First-principles data

crystal & space group & case & method & volume [Å³/atom] & measured \\
\hline
hexagonal scandium polonide & P6₃/mmc & - & r²SCAN+SOC & 28.1 & volume 26.50 Å³/atom (diffraction) \\
A-lanthanum(III) oxide & - & - & HSE & 16.3 & La2O3 (Ia-3): volume 18.62 Å³/atom (diffraction) \\
tetragonal ZrGaAl₂ & P4/mmm & - & LDA & 16.4 & - \\
rhombohedral CuInSi₂O₆ & R3 & - & GGA-PBEsol & 9.8 & - \\
monoclinic C₆N₆Se₃ & P2₁/m & - & rVV10 & 16.1 & C6N6Se3 (Pbca): volume 18.94 Å³/atom (200 K, diffraction) \\
Pt4BSi & C2/m & - & r²SCAN & 14.2 & - \\
monoclinic Cs₂BiSbO₄ & C2 & - & r²SCAN & 24.3 & - \\
rhombohedral CdIn₄P₄S & R3m & (0001) plane strained biaxially by -1% & HSE & 25.3 & - \\
tetragonal Pd₄Cd₃Al & I4/mmm & - & MACE-MPA-0 (machine-learned potential) & 16.8 & - \\
rhombohedral LuAlH₆ & R3̄m & at a pressure of 2 GPa & GGA-PBEsol & 7.6 & - \\
tetragonal Ir₂PtPd & P4/mmm & - & r²SCAN & 14.6 & - \\
orthorhombic BaZnInGa₂ & Imm2 & - & r²SCAN+SOC & 23.8 & - \\